First-principles data

A sheet of Sc2SeTe2 was studied in HSE03, where its E_vac − E_CBM equals 4.44 eV.
Experiment gives GaSb (F-43m) a shear modulus of 34.2 GPa (isotropic average of measured elastic constants), a Young's modulus of 85 GPa (polycrystal, 298 K), a C11 of 88.34 GPa (single crystal, 300 K), a C12 of 40.33 GPa (cubic, single crystal, 298 K), a C44 of 43.3 GPa (zincblende, single crystal) and a Poisson's ratio of 0.248 (isotropic average of measured elastic constants). gallium antimonide (GaSb) was studied in PBE+D3(BJ) (remark: doubtful), where its G_VRH equals 26.45 GPa, its aggregate Young's modulus Y (VRH) equals 67.37 GPa, its C11 equals 76.68 GPa, its C12 equals 36.11 GPa, its C44 equals 31.58 GPa and its isotropic Poisson ratio (VRH) equals 0.274.
Within DFT-PBEsol, Bi substituting for Sn in CoSn2 [I4/mcm] (1 in 16) is found to have a DOS within ~0.4 eV of E_F of 0.558 states/eV per atom.
The (110) surface of Co2FeSi [Fm-3m] (7.8 Å film) was studied in DFT-r2SCAN, where its calculated E_gap equals 0.00 eV.
Within MACE-MPA-0 (machine-learned potential), neutral V_B (9-fold site) in orthorhombic tantalum boride Ta₃B₄ [Immm, no. 71] (35-atom cell, B-rich) is found to have a ΔE_f of 1.87 eV.
Within DFT-PBE, Ti substituting for Al (site 1 of 2) in B3Al2P5 [Cm] (1 in 6) is found to have a lattice parameter a of 5.871 angstrom, a b of 3.390 angstrom, a cell parameter along the c axis of 15.12 angstrom, a ⟨d_NN⟩ (dopant site, 4-fold coordination) of 2.327 angstrom and a ΔV/V (per-atom volumes) of -1.624 %.
Experiment gives LiTaO3 (R3c) a formation enthalpy of -1419.2 kJ/mol (hexagonal, 298 K). Within DFT-PBEsol, ferroelectric LiTaO3 [R3c] (remark: doubtful: it includes the strain energy of another functional's geometry) is found to have a formation energy per atom of -2.78 eV/atom.
Within DFT-PBE, a (110) slab of tetragonal zirconium titanium nitride ZrTiN₂ [P4/mmm, no. 123] (4.4 Å film) is found to have a surface energy γ of 1.29 J/m².
Neutral V_Si in orthorhombic Mg1 O4 Si1 Zn1 [Imma, no. 74] (28-atom cell, from the pure elements) was studied in MACE-MPA-0 (machine-learned potential), where its ΔE_f equals 13.08 eV.
Neutral V_Pd in cubic intermetallic MnFePd₆ [Fm3̄m, no. 225] (32-atom cell, from the pure elements) was studied in rVV10, where its ΔE_f equals 1.50 eV.
Within r2SCAN0, monoclinic Br1 Cl11 Cs4 Pb4 [Pm, no. 6] is found to have a calculated E_gap of 5.08 eV.
Within HSE03, a (110) slab of cubic titanium palladium silicide TiPdSi [F4̄3m, no. 216] (8.2 Å film) (remark: doubtful: the step to a band edge, which was taken from another method's bands, may not hold here) is found to have an E_vac − E_CBM of 3.86 eV.
Within rVV10, orthorhombic intermetallic WMo [Cmmm, no. 65] is found to have a DOS within ~0.2 eV of E_F of 0.530 states/eV per atom and a Fermi velocity averaged over the Fermi surface of 7.588 10⁵ m/s.
Experimentally, GeTe (R3m) has a formation enthalpy of -7.8 kcal/mol, or -0.169 eV/atom (298 K). Within DFT-PBEsol, orthorhombic germanium telluride (GeTe) [Pnma, no. 62] (remark: doubtful: it includes the strain energy of another functional's geometry) is found to have a formation energy per atom of -0.09 eV/atom.
Sn substituting for In in InS [Pnnm] (1 in 16) was studied in DFT-r2SCAN (remark: doubtful), where its energy of substitution equals 1.17 eV.
Within DFT-PBE, a (110) slab of tetragonal sodium mercury oxide Na₂HgO₂ [I4/mmm, no. 139] (9.8 Å film) is found to have a mean nearest-neighbour distance of 2.131 angstrom, a geometric slab thickness excluding atomic radii of 7.529 angstrom and a shortest interatomic distance of 1.988 angstrom.